Calculated properties

According to BEEF-vdW, VRuTe3 (space group R-3) has a V/N of 24 Å^3/atom.

At the r2SCAN level, the neutral Al vacancy (V_Al) in Ba3AlN3 (space group P6_3/m) (periodic cell with 42 atoms) (remark: doubtful) shows a largest atomic spin magnetic moment of 0.808 Bohr magnetons.

According to PET-OMat-S (machine-learned potential), Sc substituting for Hg in HgTe (space group P3221) (1 in 12) has a substitutional energy of -1.8 eV.

At the MACE-MPA-0 (machine-learned potential) level, the (101) surface of La2Y4Sn3O2 (space group I4/mmm) (4.6 Å film) shows a surface energy σ of 0.8 J/m^2.

At the N12 level, the (010) surface of CdHg2Te3 (space group Cc) (d_slab = 6.9 Å) shows a calculated bandgap of 1.0 eV.

According to HSE06, CsK2Cl3 (space group Immm) has a calculated bandgap of 6.2 eV.

At the r2SCAN level, Ti2TaP (space group Cmcm) shows a compression modulus of 182 GPa.

At the HSEsol level, a neutral Cu-on-Al antisite (next to 2 Al, 4 Cu, 3 Nb and 3 Ta) in TaNbCu2Al2 (space group Amm2) (36-atom cell) shows a density of states within about 0.4 eV of the Fermi energy of 0.504 states/eV per atom.

According to r2SCAN, the (110) surface of Ti3TaRu4 (space group P4/mmm) (d_slab = 4.3 Å) (remark: doubtful) has a density of states within about 0.2 eV of the Fermi energy of 0.629 states/eV per atom.

At the PBEsol level, a Co atom occupying an Ir lattice site (Co_Ir) in IrPt2Ni9 (space group P4/mmm) (site fraction 1/4) shows an a of 3.585 angstrom, a unit-cell edge length c of 10.74 angstrom, an average distance from the dopant site to its 12 nearest neighbors of 2.483 angstrom and a volume change per atom of -0.542 %.

As measured, Ba2BiTaO6 (R-3) has a band gap of 3.2 eV (film, 40 nm, optical absorption). At the HSE06 level, rhombohedral Ba2BiTaO6 shows a calculated maximum bandgap in the neighbourhood of the Fermi energy of 3.609 eV and a calculated electronic gap between occupied and empty levels of 3.609 eV.

At the r2SCAN level, the (11-20) surface of Hf3O (space group P6322) (13.8 Å film) shows a density of states within about 0.2 eV of the Fermi energy of 0.634 states/eV per atom.